crystal & symmetry & system & method & remark & result & expt. \\
\hline
Hf₂ZnSnO₆ & R3, rhombohedral & - & r²SCAN+rVV10 & - & density 6.756 g/cm³; mean distance to the nearest neighbour 2.019 Å; lattice constant a 5.419 Å; mean distance from the Hf site to its 6 nearest neighbours 2.077 Å & - \\
silver calcium chloride Ag$_{2}$CaCl$_{4}$ & C2/m & - & r2SCAN & - & density 3.648 g/cm³; mean distance to the nearest neighbour 2.557 Å; lattice constant a 12.09 Å; lattice constant b 4.199 Å; lattice constant c 7.337 Å; β of the conventional cell 103.7 ° & - \\
Al$_{5}$N$_{3}$As$_{2}$ & R3m & - & PBEsol & - & density 3.827 g/cm³; mean distance to the nearest neighbour 2.108 Å; lattice constant a 3.099 Å; lattice constant c 51.14 Å; mean distance from the Al site to its first shell of neighbours 2.159 Å & - \\
alpha-CaH$_{2}$ & - & - & r2SCAN & - & density 1.968 g/cm³; mean distance to the nearest neighbour 2.290 Å; lattice constant a 5.895 Å; lattice constant b 3.559 Å; lattice constant c 6.772 Å; shortest distance from Ca to another atom 2.241 Å & density = 1.9 g/cm³ (distorted PbCl2 type), a = 5.995, b = 3.598, c = 6.806 Å (293 K, diffraction, on the paper's own axes) \\
Mo$_{2}$W$_{2}$S$_{7}$Te & P3m1 & - & r²SCAN+D3(BJ) & - & density 6.733 g/cm³; mean distance to the nearest neighbour 2.432 Å; lattice constant a 3.209 Å; lattice constant c 25.20 Å; mean distance from the Mo site to its first shell of neighbours 2.404 Å & - \\
Cu5Ir & Amm2 & - & PBEsol & - & density 11.82 g/cm³; mean distance to the nearest neighbour 2.514 Å; lattice constant a 4.220 Å; lattice constant b 2.575 Å; lattice constant c 13.18 Å; mean distance from the Cu site to its 12 nearest neighbours 2.563 Å & - \\
LaY3Si4 & Cm & Cm order with 44% unlike pairs & r2SCAN & - & density 4.711 g/cm³; mean distance to the nearest neighbour 2.736 Å; lattice constant a 8.753 Å; lattice constant b 12.86 Å; lattice constant c 6.858 Å; β of the conventional cell 108.9 ° & - \\
intermetallic FeRhCu & P4/nmm & - & PBEsol & - & density 10.15 g/cm³; mean distance to the nearest neighbour 2.533 Å; lattice constant a 2.615 Å; lattice constant c 10.64 Å; mean distance from the Cu site to its 12 nearest neighbours 2.549 Å & - \\
Cu$_{2}$Al$_{2}$Se$_{3}$Te & Pm & - & rev-vdW-DF2 & - & density 4.751 g/cm³; mean distance to the nearest neighbour 2.423 Å; lattice constant a 6.807 Å; lattice constant b 3.840 Å; lattice constant c 7.333 Å; β of the conventional cell 95.83 ° & - \\
Hf6GaSi & P-6m2 & - & r2SCAN & - & density 12.46 g/cm³; mean distance to the nearest neighbour 2.962 Å; lattice constant a 6.059 Å; lattice constant c 4.901 Å; mean distance from the Hf site to its 12 nearest neighbours 3.024 Å & - \\
barium zirconium tin oxide BaZrSn$_{2}$O$_{7}$ & C2 & - & HSE06 & - & density 5.331 g/cm³; mean distance to the nearest neighbour 2.006 Å; lattice constant a 7.601 Å; lattice constant b 9.181 Å; lattice constant c 5.222 Å; β of the conventional cell 98.89 ° & - \\
gallium carbide Ga$_{13}$C$_{2}$ & R$\bar{3}$m & - & r2SCAN & - & density 5.303 g/cm³; mean distance to the nearest neighbour 2.129 Å; lattice constant a 7.552 Å; lattice constant c 17.70 Å; mean distance from the Ga site to its first shell of neighbours 2.530 Å & - \\
vanadium chromium antimonide V$_{3}$Cr$_{3}$Sb$_{2}$ & R32 & - & r2SCAN & doubtful: a missing or small moment may come from starting with too little spin, or none & density 8.189 g/cm³; mean distance to the nearest neighbour 2.476 Å; lattice constant a 6.812 Å; lattice constant c 8.360 Å; mean distance from the Cr site to its 14 nearest neighbours 2.803 Å & - \\
C$_{4}$H$_{6}$S$_{2}$ & P2$_{1}$/c & - & HSE06+D3 & - & density 1.354 g/cm³; mean distance to the nearest neighbour 1.230 Å; lattice constant a 4.078 Å; lattice constant b 19.09 Å; lattice constant c 7.806 Å; β of the conventional cell 107.4 ° & - \\
Nb6AgPd3 & Amm2 & - & r2SCAN & - & density 9.619 g/cm³; mean distance to the nearest neighbour 2.769 Å; lattice constant a 4.683 Å; lattice constant b 4.686 Å; lattice constant c 15.49 Å; mean distance from the Pd site to its 14 nearest neighbours 2.983 Å & - \\
Mo$_{2}$Re$_{2}$S$_{7}$Te & Pm & - & r²SCAN+D3(BJ) & - & density 6.831 g/cm³; mean distance to the nearest neighbour 2.412 Å; lattice constant a 5.537 Å; lattice constant b 3.181 Å; lattice constant c 12.65 Å; β of the conventional cell 90.36 ° & - \\
Y$_{2}$Ni$_{2}$CGe$_{2}$ & C2/m & - & r2SCAN & - & density 6.619 g/cm³; mean distance to the nearest neighbour 2.175 Å; lattice constant a 10.73 Å; lattice constant b 3.940 Å; lattice constant c 6.812 Å; β of the conventional cell 128.0 ° & - \\
CuAgSb$_{2}$O$_{4}$ & Pmn2$_{1}$ & - & r2SCAN & - & density 6.763 g/cm³; mean distance to the nearest neighbour 2.031 Å; lattice constant a 3.402 Å; lattice constant b 5.437 Å; lattice constant c 12.72 Å; mean distance from the O site to its first shell of neighbours 2.176 Å & - \\
Ag7Ga2 & P-3m1 & - & r2SCAN & - & density 9.667 g/cm³; mean distance to the nearest neighbour 2.747 Å; lattice constant a 4.578 Å; lattice constant c 8.466 Å; mean distance from the Ga site to its 8 nearest neighbours 2.787 Å & - \\
SnAs$_{2}$O$_{7}$ & P6$_{3}$/m & - & HSE06 & - & density 4.035 g/cm³; mean distance to the nearest neighbour 1.712 Å; lattice constant a 5.207 Å; lattice constant c 13.34 Å; mean distance from the Sn site to its 6 nearest neighbours 2.041 Å & - \\
intermetallic UNiBi$_{2}$ & P4/nmm & - & PBEsol & not the ground state & density 13.21 g/cm³; mean distance to the nearest neighbour 2.878 Å; lattice constant a 4.487 Å; lattice constant c 8.928 Å; mean distance from the Bi site to its first shell of neighbours 3.099 Å & - \\
RbLiPbF6 & P312 & - & HSE06 & - & density 4.245 g/cm³; mean distance to the nearest neighbour 2.156 Å; lattice constant a 5.515 Å; lattice constant c 6.142 Å; mean distance from the Pb site to its 6 nearest neighbours 2.070 Å & - \\
lithium iridium copper oxide LiIr$_{2}$CuO$_{6}$ & R3 & - & PBEsol & - & density 9.139 g/cm³; mean distance to the nearest neighbour 1.891 Å; lattice constant a 5.100 Å; lattice constant c 13.33 Å; mean distance from the Cu site to its 3 nearest neighbours 1.864 Å & - \\
C$_{5}$H$_{5}$FIN & P2$_{1}$/m & - & HSE06+D3 & - & density 2.058 g/cm³; mean distance to the nearest neighbour 1.210 Å; lattice constant a 6.805 Å; lattice constant b 6.316 Å; lattice constant c 8.748 Å; β of the conventional cell 105.1 ° & - \\
V4Mn5 & I4/mmm & - & r2SCAN & - & density 7.633 g/cm³; mean distance to the nearest neighbour 2.451 Å; lattice constant a 8.544 Å; lattice constant c 2.852 Å; mean distance from the Mn site to its first shell of neighbours 2.608 Å & - \\
CdZnSe2 & Amm2 & - & r2SCAN & - & density 6.132 g/cm³; mean distance to the nearest neighbour 2.543 Å; lattice constant a 5.196 Å; lattice constant b 5.392 Å; lattice constant c 6.491 Å; mean distance from the Se site to its 5 nearest neighbours 2.702 Å & - \\
HgBe$_{3}$S$_{3}$Te & R3m & - & r2SCAN & - & density 4.878 g/cm³; mean distance to the nearest neighbour 2.217 Å; lattice constant a 3.384 Å; lattice constant c 46.48 Å; mean distance from the Be site to its 4 nearest neighbours 2.123 Å & - \\
Mg2ZrTiO6 & P4/mmm & - & r2SCAN & - & density 3.787 g/cm³; mean distance to the nearest neighbour 2.074 Å; lattice constant a 3.973 Å; lattice constant c 7.880 Å; mean distance from the Mg site to its 12 nearest neighbours 2.807 Å & - \\
KTaI6 & C2/m & - & HSE06+D3 & - & density 4.634 g/cm³; mean distance to the nearest neighbour 2.850 Å; lattice constant a 8.561 Å; lattice constant b 12.01 Å; lattice constant c 7.118 Å; β of the conventional cell 106.1 ° & - \\
BaCdGeS4 & P21/m & - & r2SCAN & - & density 4.218 g/cm³; mean distance to the nearest neighbour 2.393 Å; lattice constant a 6.311 Å; lattice constant b 6.951 Å; lattice constant c 8.379 Å; β of the conventional cell 105.1 ° & BaCdGeS4 (orthorhombic, Fdd2): density = 4.056 g/cm³ (calculated from lattice parameters) \\
Hf$_{4}$Fe$_{4}$Co$_{2}$Rh$_{2}$AlIn$_{3}$ & Fmm2 & - & r2SCAN & - & density 11.37 g/cm³; mean distance to the nearest neighbour 2.635 Å; lattice constant a 8.752 Å; lattice constant b 8.781 Å; lattice constant c 12.41 Å; mean distance from the Co site to its 14 nearest neighbours 2.854 Å & - \\
Cs$_{4}$Se$_{2}$TeS$_{3}$ & Cc & P1 site ordering, fraction of unlike pairs = 62% & HSE06 & - & density 3.855 g/cm³; mean distance to the nearest neighbour 2.797 Å; lattice constant a 20.43 Å; lattice constant b 8.076 Å; lattice constant c 11.43 Å; β of the conventional cell 123.4 ° & - \\